DFT results

With DFT-r2SCAN, we obtain for rhombohedral Ti₅Al₂C₂N (R3̄m, No. 166) a cell volume per atom of 12.9 Å³/atom.
Calculations on ilmenite-type LiAsO3 (R-3) with DFT-HSE06 yield a cell volume per atom of 9.5 Å³/atom. In the lab, it shows a volume of 9.48 Å³/atom (diffraction).
With DFT-PBE, we obtain for tetragonal CaCdN (P4/nmm, No. 129) a cell volume per atom of 18.0 Å³/atom.
Calculations on orthorhombic Th₃Tl₅ (Cmcm, No. 63) with r2SCAN+rVV10 yield a cell volume per atom of 28.0 Å³/atom.
With DFT-r2SCAN, we obtain for tetragonal Mg₂Pd₅Hg₂Cd (P4/mmm, No. 123) a cell volume per atom of 16.6 Å³/atom.
Calculations on tetragonal KTl₄F₅ (I4/m, No. 87) with DFT-r2SCAN yield a cell volume per atom of 21.4 Å³/atom.
Calculations on orthorhombic Ge₄Ir₆As₄S₉ (Cmc2₁, No. 36) with DFT-r2SCAN yield a cell volume per atom of 17.3 Å³/atom.
Calculations on Ca4InSb (Pmn21) with DFT-r2SCAN yield a cell volume per atom of 32.5 Å³/atom.
With r2SCAN+U, we obtain for monoclinic Li₃UO₄ (C2/m, No. 12) a cell volume per atom of 11.1 Å³/atom.
With DFT-r2SCAN, we obtain for brookite titania (Pbca, No. 61) a cell volume per atom of 10.7 Å³/atom. Experimentally, it has a volume of 10.72 Å³/atom (diffraction).
Calculations on HfNBr (Pmmn) with HSE06+D3 yield a cell volume per atom of 20.4 Å³/atom. In experiments on it, the volume is 21.12 Å³/atom (diffraction).
Calculations on monoclinic BaS₂O₇ (barium disulfate) (C2, No. 5) with DFT-r2SCAN yield a cell volume per atom of 14.2 Å³/atom.